Computed values

In3GaSe2S2 in P3m1, neutral In_i, 32-atom supercell by r2SCAN+D3(BJ) → calculated largest gap near E_F 0.911 eV, calculated energy gap between occupied and unoccupied states 0.000 eV
GeSi7 in P1 by HSE06@PBE → calculated largest gap near E_F 1.164 eV, calculated energy gap between occupied and unoccupied states 1.164 eV
CaCl2 (calcium dichloride) in R-3m by HSE03 → calculated largest gap near E_F 6.484 eV, calculated energy gap between occupied and unoccupied states 6.484 eV [measured: CaCl2 (Pnnm): band gap = 10.5 eV (single crystal, XPS and quantum yield)]
BaSe3 (barium triselenide) in P-42_1m, neutral Se_i, 32-atom supercell by TPSS → calculated largest gap near E_F 0.776 eV, calculated energy gap between occupied and unoccupied states 0.776 eV [measured: undoped BaSe3 (P-421m): band gap = 1.6 eV (powder, optical absorption edge)]
BaTiSi3O9 in P-6c2 by PBEsol+U → calculated largest gap near E_F 3.524 eV, calculated energy gap between occupied and unoccupied states 3.524 eV
zinc-blende SiGe in F-43m, neutral Ge_i, 32-atom supercell by PBE → calculated largest gap near E_F 0.601 eV, calculated energy gap between occupied and unoccupied states 0.000 eV [measured: Si0.5Ge0.5 (alloy, amorphous): optical gap = 1.45 eV (film, hydrogenated a-Si,Ge:H, about 50 at.% Ge, glow discharge, Tauc plot)]
TlBiS2 (thallium bismuth disulfide) in R-3m, neutral S_i, 28-atom simulation cell, +1.5% equibiaxial strain parallel to (0001) by HSE06@PBE → calculated largest gap near E_F 1.027 eV, calculated energy gap between occupied and unoccupied states 1.027 eV [measured: undoped TlBiS2 (R-3m): band gap = 0.4 eV]
gallium aluminum antimonide (GaAl5Sb6) in Pm, neutral Al_Sb (site 6 of 6), 24-atom supercell by PBEsol (remark: doubtful) → calculated largest gap near E_F 0.343 eV
Ga4Al2As5Sb in Pm by HSE06 → calculated largest gap near E_F 1.115 eV, calculated energy gap between occupied and unoccupied states 1.115 eV
Mg2AsI in R3m, neutral V_As, 28-atom supercell by HSEsol → calculated largest gap near E_F 1.871 eV, calculated energy gap between occupied and unoccupied states 0.147 eV, maximum local spin moment 0.018 Bohr magnetons
Li5SbO5 in C2/m by PBEsol → calculated largest gap near E_F 2.921 eV, calculated energy gap between occupied and unoccupied states 2.921 eV
Fe2Se3O9 in P6_3/m, neutral V_Fe, 28-atom supercell by PBEsol (remark: not the ground state; doubtful) → calculated largest gap near E_F 0.298 eV
tin silicide (SnSi3) in R3 by HSE06@PBE → calculated largest gap near E_F 0.812 eV, calculated energy gap between occupied and unoccupied states 0.812 eV
yttrium gallium nitride (YGa2N3) in P3m1 by PBEsol+U → calculated largest gap near E_F 1.287 eV, calculated energy gap between occupied and unoccupied states 1.287 eV
Na5Cl4Br in R-3m by HSE06 → calculated largest gap near E_F 5.589 eV, calculated energy gap between occupied and unoccupied states 5.589 eV
GeSi2N4 in I-42d, C_N, 1 in every 16 substituted by HSE06@PBE (remark: doubtful) → calculated largest gap near E_F 2.255 eV
zinc manganese oxide (Zn2Mn3O8) in P6_3mc, neutral V_O (next to 3 Mn), 26-atom supercell by HSE03 (remark: doubtful) → calculated largest gap near E_F 0.712 eV
InAlPAs in Pmm2, neutral As_P, 32-atom supercell by PBE → calculated largest gap near E_F 0.878 eV, calculated energy gap between occupied and unoccupied states 0.878 eV
Na6AsPS8 in P-4 by PBEsol → calculated largest gap near E_F 1.605 eV, calculated energy gap between occupied and unoccupied states 1.605 eV
2H-carborundum in P6_3mc, In_Si, 1 in every 18 substituted by PBEsol+D3 → calculated largest gap near E_F 2.041 eV, calculated energy gap between occupied and unoccupied states 0.000 eV [measured: undoped SiC (2H, P63mc): band gap = 3.2 eV]
Al2PSb in R3m, neutral P vacancy, 28-atom cell by HSE06 (remark: doubtful: the step to a band edge, which was taken from another method's bands, may not hold here) → calculated largest gap near E_F 0.319 eV, calculated energy gap between occupied and unoccupied states 0.000 eV
calcite-type indium orthoborate, neutral V_O, 40-atom supercell by PBE0 → calculated largest gap near E_F 4.152 eV, calculated energy gap between occupied and unoccupied states 4.152 eV [measured: undoped InBO3 (calcite type, R-3c): band gap = 5.3 eV (powder)]
yttrium scandium indium nitride (Y2Sc3InN6) in Cm, neutral V_Y (site 1 of 2), 24-atom supercell by HSE06 → calculated largest gap near E_F 1.382 eV, calculated energy gap between occupied and unoccupied states 0.000 eV, net μ_spin per cell 2.999 Bohr magnetons, maximum local spin moment 0.331 Bohr magnetons
SiO2 (silicon dioxide) in Ima2 by optB88-vdW → calculated largest gap near E_F 5.461 eV, calculated energy gap between occupied and unoccupied states 5.461 eV [measured: SiO2 (quartz, P3121): band gap = 9.0 eV (approximate)]
SnSiO4 in P21, Cl substituting for O (site 3 of 8), 1 in 16 by PBE → calculated largest gap near E_F 2.774 eV, calculated energy gap between occupied and unoccupied states 0.000 eV
lithium tantalum niobium oxide (Li2TaNbO6) in R3, Na_Li (site 1 of 2), 1 in every 8 substituted by HSE06@PBE → calculated largest gap near E_F 5.328 eV, calculated energy gap between occupied and unoccupied states 5.328 eV
MgCdGa4O8 in F-43m by HSE06@PBE → calculated largest gap near E_F 3.666 eV, calculated energy gap between occupied and unoccupied states 3.666 eV
Si6C5Ge in P31m, neutral V_C (site 1 of 2), 36-atom supercell by mBJ → calculated largest gap near E_F 0.673 eV, calculated energy gap between occupied and unoccupied states 0.000 eV
GeSi5N8 in Pm by PBEsol → calculated largest gap near E_F 3.991 eV, calculated energy gap between occupied and unoccupied states 3.991 eV
HfSSe in R3m by HSE03 → calculated largest gap near E_F 0.863 eV, calculated energy gap between occupied and unoccupied states 0.863 eV
gallium aluminum arsenide (GaAlAs2) in Cm by r²SCAN → calculated largest gap near E_F 1.328 eV, calculated energy gap between occupied and unoccupied states 1.328 eV
In4P3Sb in P-43m by PBE0 → calculated largest gap near E_F 1.525 eV, calculated energy gap between occupied and unoccupied states 1.525 eV